{"formula": "chalcopyrite-type zinc germanium phosphide", "case": "Cd_Ge defect, Cd doping level: 25%", "xc": "hybrid DFT (HSE06)", "calculated max. energy gap near EF [eV]": 1.143, "calculated HOMO-LUMO energy gap ΔEHL [eV]": 0.000, "lab value": "undoped ZnGeP2 (chalcopyrite, I-42d): band gap = 2.2 eV (0 K, direct)"}
{"formula": "copper mercury iodide", "sg": "P-42m, tetragonal", "case": "neutral Va_I defect, 28 atoms/cell", "xc": "BLYP", "calculated max. energy gap near EF [eV]": 0.847, "calculated HOMO-LUMO energy gap ΔEHL [eV]": 0.000, "lab value": "Cu2HgI4 (I-42m): band gap = 1.96 eV (film, optical measurement)"}
{"formula": "Sc2Br2Cl", "sg": "C2/m, monoclinic", "case": "neutral Li_i defect, 30 atoms/cell", "xc": "HSE06+D3(BJ)", "calculated max. energy gap near EF [eV]": 0.992, "calculated HOMO-LUMO energy gap ΔEHL [eV]": 0.000}
{"formula": "Cd6STe5", "sg": "C222, orthorhombic", "case": "neutral Va_Te defect (site 1 of 3), 24 atoms/cell", "xc": "DFT (r2SCAN)", "calculated max. energy gap near EF [eV]": 1.356, "calculated HOMO-LUMO energy gap ΔEHL [eV]": 1.356}
{"formula": "LiZrRhPb", "sg": "F-43m, cubic", "case": "neutral Va_Pb defect, 32 atoms/cell", "xc": "hybrid DFT (HSE06)", "calculated max. energy gap near EF [eV]": 0.779, "calculated HOMO-LUMO energy gap ΔEHL [eV]": 0.000}
{"formula": "Cd3Zn5Te8", "sg": "Pmm2, orthorhombic", "case": "neutral Cd_Zn defect (site 1 of 4), 32 atoms/cell", "xc": "r2SCAN+rVV10", "calculated max. energy gap near EF [eV]": 1.450, "calculated HOMO-LUMO energy gap ΔEHL [eV]": 1.450}
{"formula": "stannite Cu2HgSnSe4", "xc": "r2SCAN0", "calculated max. energy gap near EF [eV]": 1.060, "calculated HOMO-LUMO energy gap ΔEHL [eV]": 1.060, "lab value": "band gap = 0.17 eV (stannite, 300 K, direct)"}
{"formula": "Pt3S2Se4", "case": "Te substituting for Se (site 1 of 2) in a sheet, 1 in 12", "xc": "DFT (LDA)", "calculated max. energy gap near EF [eV]": 1.213, "calculated HOMO-LUMO energy gap ΔEHL [eV]": 1.213}
{"formula": "CsRbK2OI2", "sg": "I4mm, tetragonal", "case": "neutral Va_Rb defect, 35 atoms/cell", "xc": "DFT (PBEsol)", "calculated max. energy gap near EF [eV]": 1.805, "calculated HOMO-LUMO energy gap ΔEHL [eV]": 0.000}
{"formula": "Mg2WO5", "sg": "Cmcm, orthorhombic", "case": "S_O defect (3-fold site), 1 of 30 replaced", "xc": "DD-r2SCANH", "calculated max. energy gap near EF [eV]": 4.143, "calculated HOMO-LUMO energy gap ΔEHL [eV]": 4.143}
{"formula": "LaAgOSe", "sg": "P4/nmm, tetragonal", "case": "neutral La_i defect, 32 atoms/cell", "xc": "r2SCAN+D3(BJ)", "calculated max. energy gap near EF [eV]": 2.033, "calculated HOMO-LUMO energy gap ΔEHL [eV]": 0.000}
{"formula": "BiIn3Se6", "sg": "P21/m", "case": "Sn substituting for In (site 2 of 3), 1 in 12", "xc": "hybrid DFT (HSE06)", "remark": "doubtful: a missing or small moment may come from starting with too little spin, or none", "calculated max. energy gap near EF [eV]": 0.837, "calculated HOMO-LUMO energy gap ΔEHL [eV]": 0.000, "total spin magnetic moment of the cell [μB]": 0.000, "highest spin moment of any atom [μB]": 0.000}